DFT results

In experiments on CuCrS2 (R3m), the band gap is 0.83 eV (nanostructure, UV-vis-NIR absorption).
Task: estimate the r2SCAN meta-GGA result for CuCrS2 (R3m).
Answer: computed maximum bandgap in the neighbourhood of the Fermi energy 0.423 eV and computed energy gap between occupied and unoccupied states 0.423 eV

Task: estimate the DFT-LDA result for Sr2BN2Br (R-3m).
Answer: computed maximum bandgap in the neighbourhood of the Fermi energy 2.371 eV and computed energy gap between occupied and unoccupied states 2.371 eV

Q: What does mBJ give for BaO2 (Pnma)?
A: The computed maximum bandgap in the neighbourhood of the Fermi energy is 5.016 eV and the computed energy gap between occupied and unoccupied states is 5.016 eV.

Q: What does HSE06 hybrid DFT give for the Ge_Sn[0] defect in ordered Sn0.5Ge0.5O2 (Pnc2) (24-atom supercell)?
A: The computed maximum bandgap in the neighbourhood of the Fermi energy is 2.880 eV and the computed energy gap between occupied and unoccupied states is 2.880 eV.

Q: What does r2SCAN meta-GGA give for a neutral Mg vacancy (site 2 of 2) in Mg3Zn2O5 (R-3m) (40-atom cell)?
A: The computed maximum bandgap in the neighbourhood of the Fermi energy is 3.388 eV and the computed energy gap between occupied and unoccupied states is 0.000 eV.

Experimentally, GaS (3-layer polytype, R-3m) has a band gap of 2.55 eV (film, room-temperature photoluminescence).
Task: estimate the PBE+D3(BJ) result for GaS (R-3m).
Answer: computed maximum bandgap in the neighbourhood of the Fermi energy 1.432 eV and computed energy gap between occupied and unoccupied states 1.432 eV

Q: What does PBE0@PBE give for ordered Zr0.25Hf0.75O2 (P2/m)?
A: The computed maximum bandgap in the neighbourhood of the Fermi energy is 6.468 eV and the computed energy gap between occupied and unoccupied states is 6.468 eV.

Task: estimate the PBE+D3(BJ) result for the O_N defect (site 6 of 6) in gallium aluminum nitride (Ga5AlN6) (P3m1) (dopant: O, 16.7%).
Answer: computed maximum bandgap in the neighbourhood of the Fermi energy 0.722 eV and computed energy gap between occupied and unoccupied states 0.000 eV

Q: What does DFT-LDA give for the Cd_In defect (site 2 of 2) in ordered In2S2.5Se0.5 (C2) (1 out of 16)?
A: The computed maximum bandgap in the neighbourhood of the Fermi energy is 0.306 eV and the computed energy gap between occupied and unoccupied states is 0.000 eV.

Q: What does HSE06@PBE give for WSeTe (P-6m2)?
A: The computed maximum bandgap in the neighbourhood of the Fermi energy is 1.004 eV and the computed energy gap between occupied and unoccupied states is 1.004 eV.

Measurements on Cd0.5Zn0.5S0.5Se0.5 (wurtzite, P63mc) find a band gap of 2.45 eV (film, 300 K, optical transmission).
Task: estimate the PBE+D3 result for the Zn_i[0] defect in ordered Cd0.5Zn0.5S0.5Se0.5 (Cm) (36-atom supercell) (remark: doubtful).
Answer: computed maximum bandgap in the neighbourhood of the Fermi energy 0.206 eV

Q: What does HSE06@PBE give for ordered NaBr0.75Cl0.25 (P4/mmm) (+1% biaxial strain in the (001) plane)?
A: The computed maximum bandgap in the neighbourhood of the Fermi energy is 5.505 eV and the computed energy gap between occupied and unoccupied states is 5.505 eV.

Task: estimate the B3LYP result for ordered In0.5Al0.5P0.5Sb0.5 (R3m).
Answer: computed maximum bandgap in the neighbourhood of the Fermi energy 1.375 eV and computed energy gap between occupied and unoccupied states 1.375 eV

Q: What does r2SCAN meta-GGA give for ordered InP0.5As0.5 (P1)?
A: The computed maximum bandgap in the neighbourhood of the Fermi energy is 0.480 eV and the computed energy gap between occupied and unoccupied states is 0.480 eV.

Experimentally, unstrained BaZrO3 (cubic perovskite, Pm-3m) has a band gap of 4.74 eV (UV-visible transmittance).
Task: estimate the HSE06@PBE result for BZO (BaZrO3) (Cmmm) (+0.8% biaxial strain in the (110) plane).
Answer: computed maximum bandgap in the neighbourhood of the Fermi energy 4.892 eV and computed energy gap between occupied and unoccupied states 4.892 eV

As measured, undoped GeO2 (rutile, P42/mnm) has a band gap of 4.68 eV (10 K, optical absorption).
Task: estimate the HSE06@PBE result for a neutral O interstitial in α-PbO2-type GeO2 (Pbcn) (24-atom cell).
Answer: computed maximum bandgap in the neighbourhood of the Fermi energy 3.394 eV and computed energy gap between occupied and unoccupied states 3.394 eV

In the lab, ZnSnO3 (R-3) shows an optical gap of 3.7 eV (at an unstated temperature, by optical absorption).
Q: What does r2SCAN meta-GGA give for ilmenite zinc metastannate?
A: The computed maximum bandgap in the neighbourhood of the Fermi energy is 2.069 eV and the computed energy gap between occupied and unoccupied states is 2.069 eV.

Experiment gives undoped La2O3 (P-3m1) a band gap of 6.0 eV.
Task: estimate the PBEsol0 result for Ba substituting for La in La2O3 (C2/m) (under -4.5% of biaxial strain in the (11-20) plane, 25% Ba).
Answer: computed maximum bandgap in the neighbourhood of the Fermi energy 3.850 eV, computed energy gap between occupied and unoccupied states 1.030 eV, net spin magnetization integrated over the cell 1 μB and maximum spin magnetic moment on a single atom 0.524 μB

Task: estimate the optB88-vdW result for the Sb_Si defect in ordered Ge0.5Si0.5O2 (Cmmm) (dopant: Sb, 12.5%).
Answer: computed maximum bandgap in the neighbourhood of the Fermi energy 1.777 eV and computed energy gap between occupied and unoccupied states 0.000 eV

Task: estimate the GGA-PBEsol result for the H_O defect in rubidium fluorosulfite (RbSO2F) (P21/m) (dopant: H, 12.5%).
Answer: computed maximum bandgap in the neighbourhood of the Fermi energy 1.707 eV and computed energy gap between occupied and unoccupied states 0.850 eV

Q: What does PBE0@PBE give for the Se_i[0] defect in ordered W0.5Mo0.5S0.5Se1.5 (Cm) (24-atom supercell)?
A: The computed maximum bandgap in the neighbourhood of the Fermi energy is 1.430 eV and the computed energy gap between occupied and unoccupied states is 1.430 eV.

Q: What does HSE06@PBE give for the Te_Se defect (site 4 of 4) in a sheet of GeSb2Se4 (1 out of 16) (remark: doubtful: the step to a band edge, which was taken from another method's bands, may not hold here)?
A: The computed maximum bandgap in the neighbourhood of the Fermi energy is 0.540 eV and the computed energy gap between occupied and unoccupied states is 0.540 eV.

As measured, Ta2O5 (phase not stated) has a band gap of 3.9 eV.
Q: What does HSE06@PBE give for B-tantala?
A: The computed maximum bandgap in the neighbourhood of the Fermi energy is 5.006 eV and the computed energy gap between occupied and unoccupied states is 5.006 eV.

In the lab, ZnO (phase not stated) shows a band gap of 3.2 eV (near room temperature).
Task: estimate the PBE+D3(BJ) result for rock-salt ZnO (Fm-3m).
Answer: computed maximum bandgap in the neighbourhood of the Fermi energy 1.008 eV and computed energy gap between occupied and unoccupied states 1.008 eV

Experiment gives undoped AgCl (rock-salt, Fm-3m) a band gap of 3.2 eV (300 K, indirect).
Q: What does GFN1-xTB (tight binding) give for a neutral Cl vacancy in rock-salt AgCl (Fm-3m) (32-atom cell) (remark: doubtful)?
A: The computed maximum bandgap in the neighbourhood of the Fermi energy is 1.607 eV and the computed energy gap between occupied and unoccupied states is 0.000 eV.

Task: estimate the HSEsol result for the W_Mo[0] defect in ordered W0.5Mo0.5O3 (P4/nmm) (32-atom supercell).
Answer: computed maximum bandgap in the neighbourhood of the Fermi energy 1.171 eV and computed energy gap between occupied and unoccupied states 1.171 eV

In experiments on Ga0.25Al0.75N (alloy, wurtzite, P63mc), the band gap is 5.25 eV (film, 300 K, deep-UV photoluminescence).
Q: What does DFT-LDA give for the Sc_Al defect (site 2 of 3) in ordered Ga0.25Al0.75N (Pm) (dopant: Sc, 8.33%)?
A: The computed maximum bandgap in the neighbourhood of the Fermi energy is 3.577 eV and the computed energy gap between occupied and unoccupied states is 3.577 eV.

Task: estimate the HSE03 result for a 2D sheet of Y2Te2Se.
Answer: computed maximum bandgap in the neighbourhood of the Fermi energy 1.320 eV and computed energy gap between occupied and unoccupied states 1.320 eV

Q: What does HSE06 hybrid DFT give for niobium vanadium oxide (NbVO5) (Cm)?
A: The computed maximum bandgap in the neighbourhood of the Fermi energy is 3.188 eV and the computed energy gap between occupied and unoccupied states is 3.188 eV.

Q: What does PBE0@PBE give for SnSi5C6 (Cm)?
A: The computed maximum bandgap in the neighbourhood of the Fermi energy is 2.387 eV and the computed energy gap between occupied and unoccupied states is 2.387 eV.

Task: estimate the PBE+D4 result for the v_Se[0] defect (next to 1 Cd and 3 Hg) in ordered Cd0.6Hg0.4Se0.4Te0.6 (Cm) (30-atom supercell).
Answer: computed maximum bandgap in the neighbourhood of the Fermi energy 0.348 eV and computed energy gap between occupied and unoccupied states 0.348 eV

Q: What does HSE06@PBE give for lanthanum yttrium oxide (La3YO6) (P3m1)?
A: The computed maximum bandgap in the neighbourhood of the Fermi energy is 5.811 eV and the computed energy gap between occupied and unoccupied states is 5.811 eV.